Q: What does r2SCAN+D3(BJ) give for ilmenite-type MgGeO<sub>3</sub> (R-3)?
A: The volume is 10 Å³/atom.
Experiment gives it a volume of 9.67 Å³/atom (diffraction).